DFT results

C21H12OS2 (#13) by r2SCAN+D3(BJ) -> volume 10.2 Å³ per atom; vs lab value: volume = 10.89 Å³/atom (293 K, diffraction)